Calculated properties

Q: What does r2SCAN give for ordered ZnS₀.₅Se₀.₅ (Pm, No. 6)?
A: The cell volume per atom is 21.1 A^3/atom.

Q: What does PBEsol give for monoclinic NaSbS2 (C2/c) (started as C2/c)?
A: The cell volume per atom is 23.0 A^3/atom.
Experiment gives NaSbS2 (P-1) a volume of 23.95 Å³/atom (diffraction).